We ran DFT-PBEsol on the Ge_Al defect in AlMo6Pt (Pm-3, cubic) (1 out of 4) and found that its average DOS within approximately ±0.4 eV of the Fermi level is 0.629 states/eV per atom. We ran DFT-PBE on the Hf_Zr defect in ordered Zr0.5Ti0.5C (R-3m, rhombohedral) (1 out of 7) and found that its energy of substitution is -0.22 eV. When Mg7SeTe6 (R-3m, rhombohedral) is calculated with RPBE, the theoretical width of the largest electronic gap close to EF is 0.537 eV and the theoretical E_gap (HOMO-LUMO) is 0.537 eV. When the V_Mg⁰ defect in post-perovskite GeMgO3 (30 atoms per supercell) is calculated with PBEsol+D3(BJ), the theoretical width of the largest electronic gap close to EF is 2.451 eV and the theoretical E_gap (HOMO-LUMO) is 0.000 eV. When undoped GeMgO3 (Pbca) is measured, the optical gap is 5.68 eV (polycrystal, 295 K, diffuse reflectance). When an ultrathin sheet of tetradymite-type Bi2SeTe2 (R-3m, rhombohedral) (N = 3 layers) is calculated with HSEsol, the theoretical minimum direct energy gap is 0.801 eV. When bulk Bi2SeTe2 (kawazulite, rhombohedral tetradymite-type, R-3m) is measured, the band gap is 0.3 eV (single crystal, 295 K, infrared reflectance with Kramers-Kronig analysis). We ran DFT-PBEsol on InPd2Sb (Pmn21, orthorhombic) and found that its cell length a is 3.938 Å, its unit cell dimension b is 6.098 Å, its c is 6.328 Å, its density ρ is 9.823 g/cm^3, its mean nearest-neighbour distance is 2.665 Å and its min. internuclear distance is 2.635 Å. When Pb3SiGe2Cl18 (R32) is calculated with DFT (LDA), the reciprocal of the direction-averaged inverse hole effective mass is 2.985 m0. We ran DFT (LDA) on the N_O defect (site 1 of 4) in ordered Ge0.5Si0.5O2 (P21, monoclinic) (1 out of 16) and found that its net spin magnetic moment per cell is 1 Bohr magnetons and its maximum local spin moment is 0.545 Bohr magnetons.